Calculated properties

With HSE06+D3, we obtain for PSCl (P21/c) an energy of formation of -0.43 eV/atom.
With r2SCAN, we obtain for TmCuO3 (R3c) an energy of formation of -2.27 eV/atom.
With r2SCAN, we obtain for Ti6IrPb (Pm-3) an energy of formation of -0.35 eV/atom.
With r²SCAN+U, we obtain for spinel cobalt chromite (Fd-3m) a calculated band gap of 2.66 eV. In experiments on it, the band gap is 2.5 eV (single crystal, 10 K, optical conductivity onset from reflectivity).
With Boltzmann equation in PET-MAD (on a structure that the potential relaxed and DFT didn't), we obtain for NaS (Pmmn) (temperature: 300) a free path beyond which half of the heat is carried at 300 K by the Boltzmann equation in a learned potential of 8.6 nm.
With PBE0, we obtain for AgNbMoO6 (P21) a net moment of 0.00 μB/atom.
Calculations on Ag2Nb4O11 (Cmm2) with r2SCAN yield a volume of 13.2 Å³/atom. As measured, Ag2Nb4O11 (Cc) has a volume of 12.12 Å³/atom (diffraction).
Calculations on RbHf2AsS3 (Cm) with r²SCAN with spin-orbit coupling yield a band gap with spin-orbit coupling in r2SCAN of 0.45 eV.
Calculations on AgCdTeI (R3m) with r²SCAN+rVV10 yield a volume of 34.7 Å³/atom.
With HSE06, we obtain for NaLiSb2Te4 (R-3m) a calculated least direct gap of 1.33 eV.
Calculations on SrCa2Pt (Cmcm) with r2SCAN yield a volume of 33.0 Å³/atom.
Calculations on YbBeSi (P63/mmc) with BEEF-vdW yield a density of 6.56 g/cm³ and a states at Fermi level of 0.92 per eV per atom.
With r²SCAN+rVV10, we obtain for NaInSiO4 (Pnma) a net moment of 0.00 μB/atom.
Calculations on NaH2S(SeH) (Pmc21) with rev-vdW-DF2 yield a volume of 18.0 Å³/atom.
With r2SCAN, we obtain for MgRhH (P4/mmm) a density of 6.44 g/cm³, an energy above competing phases of -30 meV/atom, a cohesive energy of 3.62 eV/atom and a states at Fermi level of 0.24 per eV per atom.
With r²SCAN+rVV10, we obtain for Tl2PdS2 (Pbam) a density of 8.24 g/cm³, an energy above competing phases of 13 meV/atom and a cohesive energy of 3.49 eV/atom.
Calculations on MnS (manganese sulfide) (P63/mmc) with HSE06 yield a calculated least direct gap of 2.98 eV.
Calculations on BaPbSn4 (P6/mmm) with PBEsol yield an energy of formation of -0.36 eV/atom.
Calculations on FeIn2GaSe4 (P1) with HSE06 yield a calculated band gap of 0.91 eV.
With r²SCAN+D4, harmonic, we obtain for BN (boron nitride) (Immm) a lowest optical phonon at Γ (negative if imaginary) by r2SCAN of 186 cm⁻¹, a highest phonon at Γ without the LO shift by r2SCAN of 1527 cm⁻¹, a lowest phonon among the waves that double the cell (negative if imaginary) by r2SCAN of 113 cm⁻¹, a most imaginary phonon (negative, or 0 if there is none) by r2SCAN of 0 cm⁻¹, a top of the phonon spectrum by r2SCAN of 1636 cm⁻¹ and a mean phonon frequency by r2SCAN of 826 cm⁻¹. In the lab, BN (hexagonal, AA' stacking, P63/mmc) shows a highest zone-centre phonon of 1366 cm⁻¹ (Raman spectroscopy).
Calculations on ZrCuSiP (P4/nmm) with PBEsol, quasi-harmonic to first order yield a mean linear thermal expansion at 300 K by PBEsol of 9.6 10⁻⁶/K, a mean linear thermal expansion from 300 to 1000 K by PBEsol of 10.4 10⁻⁶/K, a mean Grüneisen parameter at 300 K by PBEsol of 1.72 and a thermal pressure coefficient at 300 K by PBEsol of 4.29 MPa/K.
With PBEsol, we obtain for MgPd2Cd (P4/mmm) a resistivity at 300 K of a square wire 8 nm wide of 13.2 μΩ cm.
Calculations on ZrNiAl5 (P4/mmm) with r2SCAN yield a phonon-limited resistivity at 300 K along the best direction in r2SCAN of 14.68 μΩ cm, a ratio of the highest to the lowest resistivity by direction in r2SCAN of 2.18, a phonon-limited resistivity at 77 K by Ziman's formula in r2SCAN of 2.01 μΩ cm, a rise of the phonon-limited resistivity with temperature at 300 K in r2SCAN of 0.385 % per K, a Drude lifetime of the electrons at 300 K of 11.9 fs and a plasma energy in r2SCAN of 4.79 eV.
Calculations on RhIr3Al4 (P4/mmm) with r2SCAN yield a net moment of 0.00 μB/atom.